AgGaP2S6 (space group C2) by DFT-r2SCAN → calculated Eg^dir 1.744 eV
Ca2ScMoO6 (space group C2/m), N substituting for O (NO) (4-fold site), x_N = 16.7% by DFT-PBEsol → length of lattice vector a 9.620 angstrom, lattice constant b 5.639 angstrom, c-axis lattice parameter 5.605 angstrom, ⟨d⟩ from the doped site to its 2 NNs 2.047 angstrom, ΔV_atom/V_atom 2.744 %
LaNiRhSn2 (space group P4/nmm), neutral Rh antisite on the Ni site (RhNi), periodic cell with 30 atoms by DFT-HSE06 → electronic DOS in a window of about ±0.4 eV centered on the Fermi energy 0.394 states/eV per atom
ScSeCl (space group Pmmn), sheet, layer number N = 1 by DFT (LDA) (remark: doubtful: it includes the strain energy of another functional's geometry) → heat of formation -2.06 eV atom⁻¹
La2Fe2GeSi (space group P4mm), Al substituting for Si (AlSi), on 1 of 4 sublattice sites by PET-MAD-S 1.6 (machine-learned potential) → energy of substitution 1.07 eV
orthorhombic antiperovskite Sr3SiO (001) surface, 10.6 Å thick film by r2SCAN+D4 → calculated bandgap 0.27 eV [expt.: Sr3SiO (Pnma): optical gap 0.84 eV (from a Tauc plot for a direct gap, at room temperature, by diffuse reflectance, on a pressed powder)]
CsRbBrI (space group P4/mmm), Te substituting for I, 12.5% Te by DFT-HSE06 → calculated widest gap in the density of states around EF 2.719 eV, cell spin magnetic moment 1 Bohr magnetons, largest single-site spin moment (m_max) 0.468 Bohr magnetons
Ti3Sb (101) surface (space group I4/mcm), 7.0 Å thick film by DFT-PBEsol → workfunction 3.64 eV
melilite-type Sr2MnSi2O7 by DFT-HSE06 → length of lattice vector a 8.141 angstrom, c-axis lattice parameter 5.175 angstrom [expt.: a = 8.121, c = 5.149 Å (melilite, tetragonal, 10 K, neutron powder diffraction)]
MnFe3Co3 (space group Fmm2) by MEAM (force field) → bulk modulus K 194 GPa
AgAlS2 (space group P3m1) by DFT (LDA) → calculated widest gap in the density of states around EF 1.595 eV, calculated electronic gap between occupied and empty levels 1.595 eV [expt.: AgAlS2 (I-42d): band gap 3.19 eV (the energy of the direct band-edge exciton, at 300 K, by thermoreflectance spectroscopy, on a single crystal)]
Ba2AlGa3O8 (space group P3) by SevenNet-0+D3(BJ) (machine-learned potential) (remark: doubtful: the cell and its end members may not have kept one structure) → energy of mixing ΔE_mix (reference states: BaAl2O4 and BaGa2O4, both in space group P6322) 1.476 meV per atom
braggite PdPt3S4, As substituting for S (AsS), on 1 of 16 sublattice sites by r2SCAN+SOC (remark: doubtful: it includes the strain energy of another functional's geometry) → energy of substitution 1.03 eV
MnRu2As (space group Fm-3m), (110) surface, 8.4 Å film by PBEsol+DMFT → largest long-lived d-shell local moment in the paramagnetic state 3.893 Bohr magnetons, maximum short-time (τ = 0) d-shell moment 3.997 Bohr magnetons
LiSr4Ta2NbO12 (space group I4/mmm) by DFT-HSE06 → calculated density 6.418 g/cm³, mean nearest-neighbour (NN) spacing 2.131 angstrom, length of lattice vector a 8.046 angstrom, c-axis lattice parameter 8.028 angstrom, average distance from Ta to its 6 nearest neighbors 1.974 angstrom, average distance from Nb to its 6 nearest neighbors 1.971 angstrom
Al2O3 (100) surface (space group Cmc2_1), 19.4 Å thick film by HSEsol → calculated Eg^dir 3.381 eV [expt.: bulk Al2O3 (sapphire, R-3c): band gap 8.86 eV (perpendicular orientation)]
ZrSn2SSe5 (space group Cm), sheet, layer number N = 1 by HSE06+D3 → mean nearest-neighbour (NN) spacing 2.630 angstrom, vertical height h between the lowest and highest atoms 3.354 angstrom, length of lattice vector a 3.784 angstrom, lattice constant b 19.69 angstrom
Sn3Si8C3 (space group Cm), neutral vacant Si site (VSi) (site 3 of 8), 42-atom host supercell, chemical potentials taken from the elemental phases by AM05 (remark: doubtful: it includes the strain energy of another functional's geometry) → E_form 0.10 eV
In2Ga3Al3Sb8 (space group P1), Sn substituting for Sb (SnSb) (site 6 of 8), on 1 of 16 sublattice sites by DFT-HSE06 (remark: doubtful: it includes the strain energy of another functional's geometry) → energy of substitution 0.97 eV
CaSnN2 (space group R-3m), (11-20) surface, 13.2 Å film by vdW-DF3-opt2 → E_vac − E_CBM 3.67 eV
LaPdZnGe2 (space group I-4m2), neutral Zn antisite on the Pd site (ZnPd), periodic cell with 25 atoms by DFT-PBEsol (remark: doubtful: the average over energy may be far from the value at the Fermi level itself, and can even change the other way) → electronic DOS in a window of about ±0.4 eV centered on the Fermi energy 0.271 states/eV per atom
Be2Hf (space group P6/mmm), neutral vacant Hf site (VHf), Hf-rich environment, 36 atoms per supercell by DFT-PBEsol → E_form 4.66 eV
Ca2AuCu (space group P4/mmm), Zn substituting for Cu (ZnCu), on 1 of 8 sublattice sites by r2SCAN+SOC (remark: doubtful: it includes the strain energy of another functional's geometry) → energy of substitution -0.43 eV
Y6Ru8BiSb (space group P2/m) by WC → electronic DOS in a window of about ±0.4 eV centered on the Fermi energy 0.661 states/eV per atom
KLiCu2Cl4 (space group I222) by DFT-HSE06 → heat of formation -1.34 eV atom⁻¹
ZnO (space group F-43m), Ag substituting for Zn, 1 in 16 by r2SCAN+rVV10 → energy of substitution 4.22 eV
α-Ga4GeO8, S substituting for O (SO) (next to 1 Ga and 2 Ge), on 1 of 24 sublattice sites by DFT-HSE06 → calculated widest gap in the density of states around EF 3.777 eV, calculated electronic gap between occupied and empty levels 3.777 eV
h-YInO3, W substituting for In (WIn), on 1 of 6 sublattice sites by r2SCAN+D3(BJ)-ATM → energy of substitution 1.15 eV
L12 Pt3Ag (space group Pm-3m), As substituting for Ag (AsAg), on 1 of 8 sublattice sites by optB88-vdW → electronic DOS in a window of about ±0.4 eV centered on the Fermi energy 0.847 states/eV per atom
Ti6InBi (space group Amm2) by DFT-r2SCAN → electronic DOS in a window of about ±0.4 eV centered on the Fermi energy 1.191 states/eV per atom
AuAgIn (110) surface (space group I4mm), 7.6 Å thick film by DFT-PBEsol → calculated bandgap 0.00 eV
Bi4Te3SeS2 (space group Cm) by PET-MAD-S 1.6+D3(BJ) (machine-learned potential) → heat of formation -0.41 eV atom⁻¹